Calculated properties

hexagonal Al4 Hf5 in #193 was studied in r2SCAN, where its formation energy equals -0.4 eV per atom. As measured, Y1 Zn2 (Imma) has a formation enthalpy of -143.8 kJ/mol (powder, 298 K, zinc vapour pressure by dew point). Within r²SCAN+rVV10, orthorhombic Y1 Zn2 in #74 is found to have a formation energy of -0.5 eV per atom.